Simulation summary

BiMn2VO7 (space group Cm); WC (remark: doubtful); hole conductivity effective mass (directional harmonic mean): 1.264 mₑ
TiTaRe2 (space group Pmmm, No. 47); PET-OMAD-S (machine-learned potential); V/N: 15 Å3/atom
YScGaN3 (space group P3m1, No. 156); HSE06 hybrid DFT; theoretical smallest direct gap: 2.349 eV
Bi3Se4 (space group R-3m, No. 166), +1.6% [1-100] uniaxial strain; r2SCAN+rVV10; average DOS within approximately ±0.2 eV of the Fermi level: 0.357 states/eV per atom; longitudinal stress in uniaxial tension (+) or compression (−): -0.030 GPa
ScBN2 (space group R3m, No. 160); DFT (PBE) (remark: doubtful); hole conductivity effective mass (directional harmonic mean): 3.055 mₑ
HfSSe (space group P-6m2); rVV10 (remark: doubtful: it includes the strain energy of another functional's geometry); E_f: -1.3 eV per atom
Cd6S3SeTe2 (space group P3m1, No. 156), uniaxial ε_[11-20] = +1.5%, ε_⊥ = 0; DFT (PBEsol); energy relative to the unstrained structure: 0.984 meV atom⁻¹; longitudinal stress in uniaxial tension (+) or compression (−): 1.011 GPa
Sr2HfGeO6 (space group Fm-3m); MACE-MPA-0+D3(BJ) (machine-learned potential); E_f: -3.1 eV per atom
vacancy-ordered double perovskite Rb2SnBr6 (space group Fm-3m, No. 225), -1.5% biaxial strain parallel to (110); DFT (PBEsol); theoretical smallest direct gap: 1.041 eV
perovskite SrSnO3 (space group Pnma, No. 62); RPBE; CBM effective mass: 0.41 mₑ
YNbO4 (space group P21/c, No. 14), -1.5% biaxial strain parallel to (100); DFT (PBEsol); V/N: 13 Å3/atom; vs expt.: unstrained YNbO4 (C2/c): volume 12.36 Å³/atom (diffraction)
TaWMoP3 (space group Cm, No. 8); LAK (remark: doubtful: it includes the strain energy of another functional's geometry); E_f: -0.6 eV per atom
Y2Sc2InN5 (space group R3m, No. 160); SevenNet-l3i5 (machine-learned potential); lowest optical phonon frequency at Γ (imaginary shown as negative): 83.23 cm-1
Sr2NbWO6 (space group P4/m, No. 83); r2SCAN meta-GGA; V/N: 13 Å3/atom
Cu4TiS4 (space group I-42m, No. 121), under 20 GPa; DFT (PBEsol); a-axis length: 5.109 Å; c: 9.928 Å; crystallographic density D_x: 5.514 g/cm^3; mean nearest-neighbour (NN) spacing: 2.154 Å; min. S–1NN distance: 2.124 Å; longest S–X distance (X = first-shell neighbor): 2.221 Å
TiNbAlC (space group P-6m2, No. 187); DFT (PBEsol); E_f: -0.7 eV per atom